Calculated properties

With r²SCAN, we obtain for Ti₆CN₂ (P4₂/mnm) a shear modulus of 131 GPa and a Young's modulus of 326 GPa.

Calculations on NaNbN₂ (R-3m) with r²SCAN yield a computed least direct gap of 1.59 eV.

Calculations on Ca4Bi2O (I4/mmm) with perturbation theory (r²SCAN) yield an electronic permittivity, as AMSET was given it of 8.7.

With r²SCAN, we obtain for the (210) TlAs surface (F-43m) a surface energy of 0.37 J/m².

Calculations on MAX-phase Hf₂SnN with r²SCAN yield a volume of 16.6 Å³ per atom.

With r²SCAN+rVV10, we obtain for Cd₂TeSe (R3m) a volume of 31.4 Å³ per atom.

Calculations on LiMgAlMo₃O₁₂ (P-1) with HSE06 yield a computed band gap of 5.27 eV.

Calculations on the (01-12) surface of InGaTe (P3m1) with r²SCAN yield a surface energy of 0.31 J/m².

With Boltzmann equation in r²SCAN, with S's mass set to 79.3, we obtain for ZnGaAsS (R3m) (temperature: 300, mass of: S, mass: 79.3) a share of the lattice thermal conductivity that is tunnelling between modes at 300 K by the Boltzmann equation in r2SCAN, with one element's mass changed of 0.49 %, a share of the heat-carrying phonons' scattering that is by four-phonon collisions at 300 K by the Boltzmann equation in r2SCAN, with one element's mass changed of 9.4 %, a free path beyond which half of the heat is carried at 300 K by the Boltzmann equation in r2SCAN, with one element's mass changed of 105.0 nm, a lattice thermal conductivity along a at 300 K by the Boltzmann equation in r2SCAN, with one element's mass changed of 16.76 W/(m K), a lattice thermal conductivity along b at 300 K by the Boltzmann equation in r2SCAN, with one element's mass changed of 16.76 W/(m K) and a lattice thermal conductivity along c at 300 K by the Boltzmann equation in r2SCAN, with one element's mass changed of 16.09 W/(m K).

With r²SCAN, we obtain for the (100) NaAlTi₃O₈ surface (Cm) a surface energy of 1.08 J/m².

Calculations on In₃GaSb₄ (P-43m) (temperature: 300) with Boltzmann equation in the hybrid HSE06 yield a mean width of the phonons, as a share of their frequency, at 300 K by the Boltzmann equation in HSE06 of 0.77 % and a share of the lattice thermal conductivity that is tunnelling between modes at 300 K by the Boltzmann equation in HSE06 of 0.82 %.

Calculations on the (010) surface of TaW3 (Immm) with r²SCAN+rVV10 yield a surface energy of 3.73 J/m².

With HSE06 with spin-orbit coupling where it matters, at 300 K, we obtain for defect chalcopyrite cadmium indium selenide (I-4) a density-of-states mass of the electrons in HSE06 of 0.15 mₑ.

Calculations on double perovskite Ca₂AlTaO₆ with r²SCANh (remark: without LO-TO splitting) yield a highest zone-center phonon of 865 cm⁻¹.

Calculations on Al₂Ge₂O₇ (C2/c) with PBEsol yield a magnetic moment of 0.00 μB per atom.

With r²SCAN+rVV10, we obtain for CdBi2 (P-3m1) a density of 9.59 g/cm³, an energy above competing phases of 89 meV/atom, a cohesive energy of 2.03 eV/atom and a states at Fermi level of 0.42 per eV per atom.

Calculations on Ni₅O₄(AsO₄)₂ (C2/m) with r²SCAN yield a largest atomic moment of 1.37 μB, a magnetisation of 0.00 T, a size of the spin polarisation at Fermi level of 95 % and a lead of parallel spins over the best other order of -17 meV per magnetic atom.

Calculations on 9R-BaGeO3 (R-3m) with r²SCAN yield a formation energy of -2.41 eV per atom.

Calculations on PbHg₂O₄ (C2/m) with r²SCAN yield a lattice thermal conductivity in its best direction at 300 K by the Boltzmann equation in r2SCAN of 10.40 W/(m K).

With r²SCAN, we obtain for the (210) aluminium phosphate surface (I-4) a surface energy of 1.30 J/m².

With phonons alone in r²SCAN, at 300 K, we obtain for Sc₄S₃ (R-3m) a mean free path of electrons at 300 K in r2SCAN, with any correction for spin-orbit coupling of 4.5 nm and a phonon-limited resistivity at 300 K in r2SCAN, with any correction for spin-orbit coupling of 95.43 μΩ cm.

Calculations on B1 holmium monoselenide with phonons alone in PBEsol, at 300 K yield a mean free path of electrons at 300 K of 3.9 nm.

Calculations on CdIn₂GeN₄ (I-42m) (start: HSE06) with G₀W₀@HSE06 yield a least direct gap by G0W0 from HSE06 of 1.47 eV and an excess of the least direct gap over the band gap by G0W0 from HSE06 of 0.00 eV.

With r²SCAN, we obtain for SrTi₂Nb₂O₆ (P4/mmm) a computed band gap of 0.00 eV.

With HSE06+D3, we obtain for zirconium(IV) sulfide (P-3m1) (remark: without LO-TO splitting) a highest zone-center phonon of 346 cm⁻¹. As measured, it has a highest zone-centre phonon of 335 cm⁻¹ (Raman at room temperature).

Calculations on ilmenite-type MgSnO3 (R-3) with the Bethe-Salpeter equation (on r²SCAN's bands, from G0W0's gap) yield a computed photon energy of the first bright exciton (counted from G0W0's gap) of 5.23 eV.

With r²SCAN, we obtain for Ag₂InGaTe₂Se₂ (C2) a lattice thermal conductivity in its best direction at 300 K by the Boltzmann equation in r2SCAN of 0.85 W/(m K) and a rise in the lattice thermal conductivity in r2SCAN at 300 K with one isotope of each element of 0.53 %.

With r²SCAN, we obtain for Y3ZnN (Pm-3m) a density of 5.31 g/cm³, an energy above competing phases of 54 meV/atom, a cohesive energy of 4.65 eV/atom and a states at Fermi level of 0.47 per eV per atom.

With r²SCAN+rVV10, we obtain for the (131) surface of TaNbB (Cmcm) a surface energy of 3.34 J/m².

Calculations on Lu3PtAl3Ge2 (P-62m) with Eliashberg theory (on r²SCAN's linear response, with PBEsol's spin-orbit correction) yield a Sommerfeld coefficient γ in r2SCAN, with any correction for spin-orbit coupling of 13.29 mJ/(mol K²), a superconducting temperature by anisotropic Eliashberg theory in r2SCAN, with any correction for spin-orbit coupling of 3.6 K, an electron-phonon coupling λ of 0.62, a superconducting temperature by isotropic Eliashberg theory of 2.8 K, a spread of the superconducting gap over the Fermi surface in r2SCAN, with any correction for spin-orbit coupling of 70 % and a London penetration depth without defects in r2SCAN, with any correction for spin-orbit coupling of 76 nm.

Calculations on MnFeSi₂ (P2₁) with r²SCAN yield a computed band gap of 0.00 eV.

With rev-vdW-DF2, we obtain for SrInCl₃ (Cmcm) a volume of 30.6 Å³ per atom.